KLiSO4 (R3) by PBEsol, harmonic → softest optical mode frequency at q = 0 in GGA-PBEsol (negative if unstable) -39 cm⁻¹, highest zone-centre vibrational frequency in PBEsol neglecting LO–TO splitting 1098 cm⁻¹, lowest cell-doubling zone-boundary phonon frequency from PBEsol (imaginary frequencies given as negative) -42 cm⁻¹, GGA-PBEsol frequency of the leading phonon instability (negative, 0 if absent) -42 cm⁻¹, highest phonon frequency calculated with PBEsol 1182 cm⁻¹
LaAuO2 (No. 63) by PBEsol, harmonic → softest optical mode frequency at q = 0 in GGA-PBEsol (negative if unstable) 27 cm⁻¹, highest zone-centre vibrational frequency in PBEsol neglecting LO–TO splitting 536 cm⁻¹, lowest cell-doubling zone-boundary phonon frequency from PBEsol (imaginary frequencies given as negative) -12 cm⁻¹, GGA-PBEsol frequency of the leading phonon instability (negative, 0 if absent) -12 cm⁻¹, highest phonon frequency calculated with PBEsol 624 cm⁻¹
AgBiTe2 (Fd-3m) by PBEsol, harmonic → softest optical mode frequency at q = 0 in GGA-PBEsol (negative if unstable) 24 cm⁻¹, highest zone-centre vibrational frequency in PBEsol neglecting LO–TO splitting 121 cm⁻¹, lowest cell-doubling zone-boundary phonon frequency from PBEsol (imaginary frequencies given as negative) 24 cm⁻¹, GGA-PBEsol frequency of the leading phonon instability (negative, 0 if absent) 0 cm⁻¹, highest phonon frequency calculated with PBEsol 129 cm⁻¹, PBEsol mean phonon frequency ⟨ω⟩ 77 cm⁻¹
strontium subnitride (No. 164) by PBEsol, harmonic → softest optical mode frequency at q = 0 in GGA-PBEsol (negative if unstable) 101 cm⁻¹, highest zone-centre vibrational frequency in PBEsol neglecting LO–TO splitting 359 cm⁻¹, lowest cell-doubling zone-boundary phonon frequency from PBEsol (imaginary frequencies given as negative) 9 cm⁻¹, GGA-PBEsol frequency of the leading phonon instability (negative, 0 if absent) 0 cm⁻¹, highest phonon frequency calculated with PBEsol 404 cm⁻¹, PBEsol mean phonon frequency ⟨ω⟩ 178 cm⁻¹
KTaS3 (Cmc21), element: K by PBEsol, harmonic → softest optical mode frequency at q = 0 in GGA-PBEsol (negative if unstable) 29 cm⁻¹, highest zone-centre vibrational frequency in PBEsol neglecting LO–TO splitting 454 cm⁻¹, lowest cell-doubling zone-boundary phonon frequency from PBEsol (imaginary frequencies given as negative) -9 cm⁻¹, highest phonon frequency calculated with PBEsol 466 cm⁻¹
ordered Sr0.5Ca2.5P2 (No. 164), element: Sr by PBEsol, harmonic → softest optical mode frequency at q = 0 in GGA-PBEsol (negative if unstable) 74 cm⁻¹, highest zone-centre vibrational frequency in PBEsol neglecting LO–TO splitting 275 cm⁻¹, lowest cell-doubling zone-boundary phonon frequency from PBEsol (imaginary frequencies given as negative) 40 cm⁻¹, GGA-PBEsol frequency of the leading phonon instability (negative, 0 if absent) 0 cm⁻¹, highest phonon frequency calculated with PBEsol 336 cm⁻¹, PBEsol mean phonon frequency ⟨ω⟩ 179 cm⁻¹
CsInSn2S6 (No. 162) by PBEsol, harmonic → softest optical mode frequency at q = 0 in GGA-PBEsol (negative if unstable) 34 cm⁻¹, highest zone-centre vibrational frequency in PBEsol neglecting LO–TO splitting 325 cm⁻¹, lowest cell-doubling zone-boundary phonon frequency from PBEsol (imaginary frequencies given as negative) 16 cm⁻¹, GGA-PBEsol frequency of the leading phonon instability (negative, 0 if absent) 0 cm⁻¹, highest phonon frequency calculated with PBEsol 340 cm⁻¹, PBEsol mean phonon frequency ⟨ω⟩ 182 cm⁻¹
KZnAs (No. 194), element: K by PBEsol, harmonic → softest optical mode frequency at q = 0 in GGA-PBEsol (negative if unstable) 46 cm⁻¹, highest zone-centre vibrational frequency in PBEsol neglecting LO–TO splitting 242 cm⁻¹, lowest cell-doubling zone-boundary phonon frequency from PBEsol (imaginary frequencies given as negative) 31 cm⁻¹, GGA-PBEsol frequency of the leading phonon instability (negative, 0 if absent) 0 cm⁻¹, highest phonon frequency calculated with PBEsol 263 cm⁻¹, PBEsol mean phonon frequency ⟨ω⟩ 132 cm⁻¹
SrP2N4 (Ama2) by PBEsol, harmonic → softest optical mode frequency at q = 0 in GGA-PBEsol (negative if unstable) 57 cm⁻¹, highest zone-centre vibrational frequency in PBEsol neglecting LO–TO splitting 1177 cm⁻¹, lowest cell-doubling zone-boundary phonon frequency from PBEsol (imaginary frequencies given as negative) 45 cm⁻¹, highest phonon frequency calculated with PBEsol 1200 cm⁻¹, PBEsol mean phonon frequency ⟨ω⟩ 531 cm⁻¹, PBEsol first phonon gap edge ratio (upper/lower, 1 if gapless) 1.16
NaCu4S4 (No. 12) by PBEsol, harmonic → softest optical mode frequency at q = 0 in GGA-PBEsol (negative if unstable) 57 cm⁻¹, highest zone-centre vibrational frequency in PBEsol neglecting LO–TO splitting 320 cm⁻¹, lowest cell-doubling zone-boundary phonon frequency from PBEsol (imaginary frequencies given as negative) 23 cm⁻¹, GGA-PBEsol frequency of the leading phonon instability (negative, 0 if absent) 0 cm⁻¹, highest phonon frequency calculated with PBEsol 327 cm⁻¹, PBEsol mean phonon frequency ⟨ω⟩ 182 cm⁻¹
NaInF4 (No. 141) by PBEsol, harmonic → softest optical mode frequency at q = 0 in GGA-PBEsol (negative if unstable) -47 cm⁻¹, highest zone-centre vibrational frequency in PBEsol neglecting LO–TO splitting 461 cm⁻¹, lowest cell-doubling zone-boundary phonon frequency from PBEsol (imaginary frequencies given as negative) 45 cm⁻¹, GGA-PBEsol frequency of the leading phonon instability (negative, 0 if absent) -47 cm⁻¹, highest phonon frequency calculated with PBEsol 461 cm⁻¹
KNi2S3 (No. 166), element: Ni by PBEsol, harmonic → softest optical mode frequency at q = 0 in GGA-PBEsol (negative if unstable) 56 cm⁻¹, highest zone-centre vibrational frequency in PBEsol neglecting LO–TO splitting 383 cm⁻¹, lowest cell-doubling zone-boundary phonon frequency from PBEsol (imaginary frequencies given as negative) 23 cm⁻¹, GGA-PBEsol frequency of the leading phonon instability (negative, 0 if absent) 0 cm⁻¹, highest phonon frequency calculated with PBEsol 383 cm⁻¹, PBEsol mean phonon frequency ⟨ω⟩ 226 cm⁻¹
Cd3BeS4 (No. 186) by PBEsol, harmonic → softest optical mode frequency at q = 0 in GGA-PBEsol (negative if unstable) 41 cm⁻¹, highest zone-centre vibrational frequency in PBEsol neglecting LO–TO splitting 527 cm⁻¹, lowest cell-doubling zone-boundary phonon frequency from PBEsol (imaginary frequencies given as negative) 37 cm⁻¹, GGA-PBEsol frequency of the leading phonon instability (negative, 0 if absent) 0 cm⁻¹, highest phonon frequency calculated with PBEsol 544 cm⁻¹, PBEsol mean phonon frequency ⟨ω⟩ 223 cm⁻¹
ε-niobium nitride by PBEsol, harmonic → softest optical mode frequency at q = 0 in GGA-PBEsol (negative if unstable) 124 cm⁻¹, highest zone-centre vibrational frequency in PBEsol neglecting LO–TO splitting 571 cm⁻¹, lowest cell-doubling zone-boundary phonon frequency from PBEsol (imaginary frequencies given as negative) -144 cm⁻¹, GGA-PBEsol frequency of the leading phonon instability (negative, 0 if absent) -144 cm⁻¹, highest phonon frequency calculated with PBEsol 580 cm⁻¹
Ca2TiGeO6 (No. 87) by PBEsol, harmonic → softest optical mode frequency at q = 0 in GGA-PBEsol (negative if unstable) -102 cm⁻¹, highest zone-centre vibrational frequency in PBEsol neglecting LO–TO splitting 821 cm⁻¹, lowest cell-doubling zone-boundary phonon frequency from PBEsol (imaginary frequencies given as negative) -91 cm⁻¹, GGA-PBEsol frequency of the leading phonon instability (negative, 0 if absent) -102 cm⁻¹, highest phonon frequency calculated with PBEsol 821 cm⁻¹
cobalt aluminate (No. 227) by PBEsol, harmonic → softest optical mode frequency at q = 0 in GGA-PBEsol (negative if unstable) 189 cm⁻¹, highest zone-centre vibrational frequency in PBEsol neglecting LO–TO splitting 752 cm⁻¹, lowest cell-doubling zone-boundary phonon frequency from PBEsol (imaginary frequencies given as negative) 109 cm⁻¹, GGA-PBEsol frequency of the leading phonon instability (negative, 0 if absent) 0 cm⁻¹, highest phonon frequency calculated with PBEsol 769 cm⁻¹, PBEsol mean phonon frequency ⟨ω⟩ 436 cm⁻¹ [lab value: highest zone-centre phonon = 751 cm⁻¹ (powder, Raman)]